DFT results

## Ca2CrNbO6 (space group P21/c), (010) surface, 11.0 Å film
r²SCAN+rVV10 results
remark: not the ground state
VBM depth below vacuum: 4.74 eV

## O4 W1 Zn2 (space group No. 15), (001) facet, 6.5 Å thick layer
DFT (PBEsol) results
remark: doubtful: the cells may differ in a second way, such as a distortion that only some of them made, so their differences needn't come from the stated change
VBM depth below vacuum: 5.17 eV

## Li2 N2 Ti1 (space group No. 164), (112̄0) facet, 6.1 Å thick layer
DFT (PBEsol) results
VBM depth below vacuum: 3.78 eV

## Lu1 O2 Rb1 (space group No. 194), (112̄0) facet, 6.8 Å thick layer
r²SCAN+D3(BJ) results
VBM depth below vacuum: 3.18 eV

## Ba1 Co1 F6 (space group No. 166), (112̄0) facet, 7.3 Å thick layer
r2SCAN meta-GGA results
VBM depth below vacuum: 8.90 eV

## Cd5S3SeTe (space group Imm2), (010) surface, 6.4 Å film
HSE06 hybrid DFT results
VBM depth below vacuum: 5.68 eV

## caesium lead bromide (space group No. 63), (100) facet, 8.9 Å thick layer
HISS+SOC results
VBM depth below vacuum: 6.30 eV
experimental value: CsPbBr3 (orthorhombic perovskite, Pnma): ionisation energy = 6.53 eV (film, UPS with fitted band onset)

## As3 Ga2 In3 Sb2 (space group No. 44), (010) facet, 8.7 Å thick layer
BEEF-vdW results
VBM depth below vacuum: 4.67 eV